Computed values

| compound | space group | functional | theoretical minimum direct band gap [eV] | lab value |
|---|---|---|---|---|
| Bi2Mg2Yb | P-3m1, trigonal | HSE06 hybrid DFT | 0.83 | band gap 0.3 eV (powder, thermal gap from Arrhenius fit of intrinsic resistivity) |